DFT results

compound	symmetry	experiment	theory	volume per atom [A^3/atom]
CaZnPH	P3m1	-	hybrid DFT (HSE06)	16.1
GaAuTe	R3m	-	DFT (r2SCAN)	30.5
Cu2Ba	P6/mmm	-	DFT (PBE)	25.1
LuOBr	P4/nmm	volume = 19.73 Å³/atom (293 K, diffraction)	DFT (r2SCAN)	20.3
KOCN	R3m	-	B3LYP	20.6
Cu2BiI2	P-3m1	-	r2SCAN+rVV10	29.1
KF·2H2O	Pmc21	-	r2SCAN+rVV10	11.2
Zn2SiO4-II	-	Zn2SiO4 (R-3): volume = 12.52 Å³/atom (diffraction)	hybrid DFT (HSE06)	11.4
AgNdTe2	P21212	-	DFT (r2SCAN)	31.9
AgCuPd2H2	Cmmm	-	DFT (r2SCAN)	10.7
Ca4GeSeS4	Pmn21	-	DFT (r2SCAN)	23.2
ZrMo5Tc6	P4/mmm	-	DFT (r2SCAN)	15.4
CsCl-type AlSc	-	-	DFT (r2SCAN)	19.2
LiSbS2	R-3m	-	DFT (PBE)	20.7
ordered K0.5Na0.5ZnAs	P-3m1	-	DFT (r2SCAN)	23.9
CuScAsI	P-3m1	-	DFT (r2SCAN)	23.8
BaCuSbSe3	P21/m	-	hybrid DFT (HSE06)	27.5
SnN2H4F2	C2/m	volume = 9.46 Å³/atom (293 K, diffraction)	r2SCAN+rVV10	9.2
GaYO3	P63/mmc	-	hybrid DFT (HSE06)	12.3
TaLi3S4	Pmmm	-	DFT (PBE)	17.7
ThZrCN4	R3m	-	DFT (r2SCAN)	15.9
InBaLiAs2	P3m1	-	hybrid DFT (HSE06)	26.9
Be2MgCl6	C2/c	-	DFT (r2SCAN)	20.8
Co2CaSi2	I4/mmm	-	DFT (PBEsol)	14.5
MoKO2N	Pbcm	-	r2SCAN+rVV10	16.6
IrNaS2	P63/mmc	-	DFT (r2SCAN)	18.2
NiAs-type MgTe	-	MgTe (P63mc): volume = 33.00 Å³/atom (diffraction)	r2SCAN+rVV10	26.0
ZnNa2Rb2P2	R-3m	-	DFT (r2SCAN)	31.9
NaBO2	Cmc21	NaBO2 (R-3c): volume = 11.08 Å³/atom (diffraction)	r2SCAN+rVV10	12.5
SbCl5	Pmmn	SbCl5 (P63/mmc): volume = 32.43 Å³/atom (diffraction)	rev-vdW-DF2	31.2
ordered Cs0.5Li0.5Cl	P4/nmm	-	DFT (r2SCAN)	28.5
SnRu3La2	R-3m	-	DFT (PBEsol)	19.7